{"compound": "ordered Rb0.5K0.5CdP", "space_group": "P-3m1, #164", "method": "r2SCAN+rVV10", "me* in the ab plane [mₑ]": 0.070, "electron effective mass along c [mₑ]": 0.36}
{"compound": "Hf3PtAu2Zn3", "space_group": "P-62m, #189", "method": "r²SCAN", "theoretical band gap with SOC [eV]": 0.00}
{"compound": "Sr9Ni7O21", "space_group": "P1, #1", "method": "r2SCAN+U", "saturation magnetisation μ_0M_s [T]": 0.050}
{"compound": "HfAuGa", "space_group": "F-43m", "system": "197Au Mössbauer spectrum", "method": "r²SCAN", "gold quadrupole splitting Δ [mm/s]": 0.00}
{"compound": "La4InN", "space_group": "Cmcm", "method": "r²SCAN", "L*": 80, "CIELAB red-green coordinate a*": 0.00, "b*": 6, "chroma (C*ab)": 6}
{"compound": "BaNi2Al3", "space_group": "Cmcm", "method": "r²SCAN", "elastic stiffness constant C11 [GPa]": 139, "elastic stiffness constant C12 [GPa]": 76.2, "elastic stiffness constant C13 [GPa]": 31.1, "elastic stiffness constant C22 [GPa]": 135, "elastic stiffness constant C23 [GPa]": 61.8, "elastic stiffness constant C33 [GPa]": 197}
{"compound": "BaPtAgSb2", "space_group": "P4/nmm, #129", "method": "r2SCAN+rVV10", "R at λ = 450 nm [%]": 40, "R at λ = 550 nm [%]": 34, "R at λ = 633 nm [%]": 35, "R at λ = 650 nm [%]": 38}
{"compound": "CsCeCu2Cl8", "space_group": "C2/m, #12", "method": "r2SCAN+U", "volume [A^3/atom]": 32.0}
{"compound": "Fe5ZnAl6", "space_group": "Cmmm", "method": "r²SCAN", "E_form [eV/atom]": -0.18}
{"compound": "C10H16MgO14", "space_group": "P2/m, #10", "method": "r2SCAN+rVV10", "volume [A^3/atom]": 8.8, "measured": "volume = 9.13 Å³/atom (150 K, diffraction)"}
{"compound": "C8H4F6N4Zn", "space_group": "P64, #172", "method": "r2SCAN+rVV10", "energy separation between the two highest valence bands [eV]": 0.00}
{"compound": "Ta2MnRh", "space_group": "P4/mmm, #123", "method": "r²SCAN", "plasma frequency [eV]": 4.87, "Fermi-surface rms average of vF [×10⁵ m/s]": 4.77, "ρ0λ product [×10⁻¹⁶ Ω m²]": 10.3, "ħω_p,min [eV]": 4.02, "maximum Drude plasma frequency [eV]": 5.25, "figure of merit ρλ along the optimal transport axis [×10⁻¹⁶ Ω m²]": 8.79}
{"compound": "C28H28CoN2O6", "space_group": "P-1, #2", "method": "r2SCAN+rVV10", "distance to the convex hull [meV/atom]": 172, "atomization energy per atom [eV/atom]": 5.03, "crystal density [g/cm³]": 1.59}
{"compound": "Fe4Ni", "space_group": "Fmmm", "method": "r²SCAN", "nearest-neighbour bond length d(Fe–Ni) [Å]": 2.43, "Fe–Fe nearest-neighbor distance [Å]": 2.47}
{"compound": "Lu2V2O7", "space_group": "P1, #1", "method": "HSE06", "theoretical electronic band gap [eV]": 1.70}
{"compound": "Ra3SrTe4", "space_group": "Cmmm, #65", "method": "r2SCAN+rVV10", "energy separation between the two highest valence bands [eV]": 0.00}